Formula; Space group; System; Method; Remark; Result; lab value
rutile GeO2; P42/mnm; -; HSE; doubtful: two programs disagree under PBEsol; "single-crystal elastic constant C12 179.0 GPa; Voigt-Reuss-Hill Poisson ratio ν_VRH 0.251; longitudinal sound velocity vl (polycrystalline) 8.540 km/s"; C12 188.2 GPa (single crystal, ultrasonics), Poisson's ratio 0.26 (tetragonal, isotropic average), longitudinal speed of sound 8.56 km/s (rutile, 298 K)
TaNbB4; P6/mmm; 1 + 1 superlattice; BEEF-vdW; doubtful; single-crystal elastic constant C12 134.2 GPa; -